SrAuCuGe2 [I-4m2, No. 119] | HSE06 | lowest optical phonon at the zone centre (negative if imaginary) 40.47 cm⁻¹
CaMg5Sb4 [P-3m1, No. 164] | rSCAN | energy of formation -0.68 eV/atom
Na2MgZrSe4 [P2/m, No. 10], +0.5% biaxial strain in the (010) plane | r2SCAN | longest distance from Se to its first shell of neighbours 3.039 Å | strain normal to the (010) plane -0.244 %
ScNbO4 [Cmc2_1, No. 36] | PBEsol | mean electron mass 1.47 m_e
CaCuAl [P-6m2, No. 187] | PBEsol | volume 20.7 Å³/atom
CdCN2 [R-3m, No. 166], +0.75% uniaxial strain along [11-20] | PET-OMat-S (machine-learned potential) | volume 13.8 Å³/atom; vs observed: unstrained CdCN2 (R-3m): volume = 13.10 Å³/atom (diffraction)
ZrTiS4 [Imma, No. 74] | r2SCAN | transverse speed of sound in a polycrystal 3.076 km/s | elastic Debye temperature 363.3 K
pyrite-type ZnO2, -4.5% biaxial strain in the (001) plane, other dimensions held | PBEsol (remark: without LO-TO splitting) | top optical phonon 920 cm-1
AlHfBi [P4/nmm, No. 129], on the lattice of MgHfBi | r2SCAN | density of states within about 0.2 eV of the Fermi level 0.380 states/eV per atom
In4Ga3P3As4 [R3m, No. 160] | r2SCAN | lowest optical phonon at the zone centre (negative if imaginary) 30.76 cm⁻¹
Cr3Si-type Mo3Pt | LDA | volume 15.0 Å³/atom; vs observed: volume = 15.50 Å³/atom (diffraction)
Ti2Ag4Ni2B [I4/mmm, No. 139], on the lattice of Ti2Rh4Ni2B | rMS-RPBEl | net moment 0.40 μB/atom
Ti4SnGeAs2Te4 [I-42m], at 4.5 GPa | HSE06+D3(BJ) | density of states within about 0.4 eV of the Fermi level 0.293 states/eV per atom
Ba2SrV2O8 [R-3m] | r²SCAN+D3(BJ) | computed smallest direct gap 4.341 eV
B2NP [Pmc2_1, No. 26] | PET-MAD-S 1.6+D3(BJ) (machine-learned potential) | shear modulus (Hill average) 204.8 GPa | Young's modulus (Hill average) 472.0 GPa | Poisson's ratio (Hill average) 0.152 | Vickers hardness (empirical estimate) 30.92 GPa | longitudinal speed of sound in a polycrystal 12.47 km/s | transverse speed of sound in a polycrystal 7.985 km/s
Ga2BNP2 [Cm] | PBEsol | shear modulus (Hill average) 86.12 GPa | Young's modulus (Hill average) 211.9 GPa | Poisson's ratio (Hill average) 0.230 | Vickers hardness (empirical estimate) 13.00 GPa | longitudinal speed of sound in a polycrystal 7.420 km/s
BaSrAuO2I [C2/m] | PBEsol | mean electronic relative permittivity 4.262 | long-wavelength refractive index (mean over directions) 2.064
La6Al2CO [Fm-3m, No. 225] | mBEEF | density of states within about 0.4 eV of the Fermi level 0.522 states/eV per atom
NbRu3RhAl3 [Amm2, No. 38] | optB88-vdW (remark: doubtful: it includes the strain energy of another functional's geometry) | energy of formation -0.72 eV/atom
NbSTe [P3m1], on the lattice of VSTe | r²SCAN+rVV10 (remark: without LO-TO splitting) | top optical phonon 350 cm-1
In4AlAs3Sb2 [Imm2, No. 44] | PET-OMat-S (machine-learned potential) | lowest optical phonon at the zone centre (negative if imaginary) 35.78 cm⁻¹
CsRbLi2S2 [P4mm, No. 99] | SG4 | bulk modulus 21 GPa
PbSi7 [Cm] | optB86b-vdW | density of states within about 0.2 eV of the Fermi level 0.040 states/eV per atom
Ru2GaAl [Fm-3m, No. 225] | PET-OMAD-S (machine-learned potential) | bulk modulus 207 GPa